Simulation summary

## Hf2ZrTi2N5 in I4/mmm, O substituting for N (next to 4 Hf, 1 Ti and 1 Zr), 20% O
DFT (PBE) results
lattice parameter a: 3.146 Å
lattice parameter c: 22.36 Å
average distance from the dopant site to its 6 nearest neighbors: 2.262 Å
relative change in volume per atom: 0.076 %

## pyrite-type HAlO2, P atom occupying an O lattice site, 1 in 16
r2SCAN meta-GGA results
lattice parameter a: 4.968 Å
⟨d_NN⟩ at the dopant site: 1.770 Å
relative change in volume per atom: 14.02 %

## CuGaTe2 in R3m
DFT (PBEsol) results
lattice parameter a: 4.251 Å
lattice parameter c: 20.63 Å

## WMoO6 in Amm2, Ta substituting for Mo, 1 in 4
DFT (PBE) results
lattice parameter a: 7.543 Å
cell length b: 5.532 Å
lattice parameter c: 5.562 Å
average distance from the dopant site to its 4 nearest neighbors: 1.918 Å
relative change in volume per atom: 0.130 %

## InBi2SbTe6 in Pm, No. 6
r2SCAN+D3(BJ) results
lattice parameter a: 7.499 Å
cell length b: 4.336 Å
lattice parameter c: 10.59 Å
ρ: 7.030 g/cc
average nearest-neighbour interatomic distance: 3.003 Å
lattice angle β of the conventional cell: 103.0 degrees

## BiBr3 in P-31m, No. 162, Te atom occupying a Br lattice site, 8.33% Te
PBE+D3(BJ) results
lattice parameter a: 7.171 Å
lattice parameter c: 6.304 Å
average distance from the dopant site to its 2 nearest neighbors: 3.039 Å
relative change in volume per atom: -0.573 %

## rock-salt HfN in Fm-3m
DFT (PBEsol) results
lattice parameter a: 4.502 Å
ρ: 14.01 g/cc
average nearest-neighbour interatomic distance: 2.251 Å
average distance d_avg from Hf to the 6 nearest atoms: 2.251 Å
experiment: a = 4.524 Å (B1 (NaCl)), density = 13.84 g/cm³ (cubic, theoretical)

## Pb2TeS in R-3m, No. 166
r2SCAN meta-GGA results
lattice parameter a: 4.422 Å
lattice parameter c: 21.61 Å

## ZnK4As2 in R-3m, No. 166, Cd atom occupying a Zn lattice site, 1 in 4
DFT (PBEsol) results
lattice parameter a: 5.694 Å
lattice parameter c: 26.91 Å
average distance from the dopant site to its 2 nearest neighbors: 2.457 Å
relative change in volume per atom: 1.350 %

## CaMg5Te6 in Cm, Ga substituting for Mg (site 5 of 5), 20% Ga
DFT (PBEsol) results
lattice parameter a: 23.45 Å
cell length b: 5.061 Å
lattice parameter c: 6.791 Å
average distance from the dopant site to its 4 nearest neighbors: 2.736 Å
relative change in volume per atom: -3.679 %

## brannerite-type Ti2ThO6
r2SCAN meta-GGA results
lattice parameter a: 9.851 Å
cell length b: 3.822 Å
lattice parameter c: 7.050 Å
ρ: 6.066 g/cc
average nearest-neighbour interatomic distance: 1.937 Å
lattice angle β of the conventional cell: 119.1 degrees
experiment: a = 9.814, b = 3.823, c = 7.031 Å (brannerite (monoclinic), powder, diffraction, on the paper's own axes), density = 6.08 g/cm³ (β, brannerite, single crystal, from lattice constants, X-ray)

## W3MoS8 in Cm
PBE+D3(BJ) results
lattice parameter a: 12.58 Å
cell length b: 6.313 Å
lattice parameter c: 5.467 Å
ρ: 7.221 g/cc
average nearest-neighbour interatomic distance: 2.404 Å
lattice angle β of the conventional cell: 106.8 degrees

## VTi2Zr2N5 in Immm, No. 71
DFT (PBE) results
remark: not the ground state
lattice parameter a: 3.100 Å
cell length b: 4.412 Å
lattice parameter c: 15.53 Å
ρ: 6.243 g/cc
average nearest-neighbour interatomic distance: 2.167 Å
min. internuclear distance: 2.117 Å

## Ga5Sb4As in Cm, No. 8
DFT (PBEsol) results
lattice parameter a: 7.350 Å
cell length b: 4.292 Å
lattice parameter c: 17.52 Å
ρ: 5.524 g/cc
average nearest-neighbour interatomic distance: 2.584 Å
average distance d_avg from Sb to the 4 nearest atoms: 2.631 Å

## 6H-ZnSe
DFT (PBEsol) results
lattice parameter a: 3.981 Å
lattice parameter c: 19.54 Å

## AgAl3 in C2/m
DFT (PBE) results
lattice parameter a: 18.86 Å
cell length b: 2.881 Å
lattice parameter c: 4.953 Å
ρ: 4.674 g/cc
average nearest-neighbour interatomic distance: 2.839 Å
lattice angle β of the conventional cell: 94.76 degrees